Simulation summary

compound; space group; system; method; result; lab value
Ni₃Te₂ (nickel telluride); P2₁/m; (001)-plane biaxial strain: +0.5%; PET-MAD-S 1.6 (machine-learned potential); atomic volume 17.3 Å^3/atom; unstrained Ni3Te2 (P21/m): volume 17.41 Å³/atom (diffraction)
YOI; P4/nmm; same cell size and shape as LaOI; PBE+D3(BJ); "lowest zone-center optical phonon frequency (negative if imaginary) 37.58 cm-1; relative permittivity ε_r (electronic contribution, averaged over directions) 4.692; long-wavelength index of refraction (isotropic average) 2.166; double refraction (n_e − n_o) -0.214"; -
AuCuSn8; C222; +1% uniaxial strain along [010]; revPBE; density of states within about 0.2 eV of the Fermi energy 0.455 states/eV per atom; -
CoV₂O₆ (cobalt vanadium oxide); C2/m; -; PBEsol; heat of formation -2.01 eV atom⁻¹; -
HfNF; F4̄3m; -; PBEsol; calculated minimum vertical band gap 4.146 eV; -
TiRhAl2; R-3m; -; PET-OMat-S (machine-learned potential); "Hill-averaged shear modulus G_H 40.31 GPa; Hill Young's modulus E_H 108.5 GPa; c11 184.5 GPa; c12 51.39 GPa; c13 93.78 GPa; c33 235.2 GPa"; -
CdCl2; R-3m; +2% biaxial strain in the (0001) plane; r2SCAN+D3(BJ)-ATM; atomic volume 25.5 Å^3/atom; unstrained CdCl2 (R-3m): volume 24.94 Å³/atom (diffraction)
Cd₃SSeTe; Imm2; +2% (001) biaxial strain, out-of-plane dimension fixed; PET-OMAD-S (machine-learned potential); "strain energy E_s 7.370 meV per atom; half-trace of the in-plane stress tensor (compression negative) 1.963 GPa"; -
ZnSe (zinc selenide); -; under uniaxial strain of -2% in the [111] direction; MACE-MPA-0 (machine-learned potential); atomic volume 23.5 Å^3/atom; unstrained ZnSe (F-43m): volume 22.76 Å³/atom (diffraction)
GaAs (gallium arsenide); -; same cell size and shape as GaP; HSE03; calculated bandgap 1.68 eV; unstrained GaAs (cubic, F-43m): band gap 1.42 eV (direct)
Zn₅HgS₆ (zinc mercury sulfide); P3m1; -; Stillinger-Weber (force field); "c44 20.67 GPa; ν_H 0.367; longitudinal acoustic velocity (polycrystalline average) 4.729 km s⁻¹; S-wave velocity of the polycrystalline material 2.167 km s⁻¹; Debye temperature from elastic constants 265.1 K"; -
HfZrCN; P-6m2; -3% biaxial strain in the (0001) plane, other dimensions held; PBE; "average distance from each atom to its closest neighbor 2.247 Å; distance from carbon to the closest atom in its first coordination shell 2.228 Å; longest C–neighbour distance in the first coordination sphere 2.298 Å"; -
cubic perovskite LaAlO₃; -; (001)-plane biaxial strain: +2.4%; PBE; "strain energy E_s 13.75 meV per atom; half-trace of the in-plane stress tensor (compression negative) 7.827 GPa"; -
zinc-blende CdSe; F4̄3m; under 6 GPa pressure; HSE06; calculated minimum vertical band gap 1.466 eV; CdSe (zincblende, F-43m) at ambient pressure: band gap 1.67 eV
AlN (aluminum nitride); F4̄3m; -; HSE06; calculated minimum vertical band gap 5.733 eV; AlN (F-43m): smallest direct gap 5.93 eV (film, spectroscopic ellipsometry)
CoNi; Fd-3m; -; PBEsol; magnetization M 1.11 Bohr magnetons per atom; Co0.5Ni0.5 (alloy, Fm-3m): saturation moment per atom 1.14 μB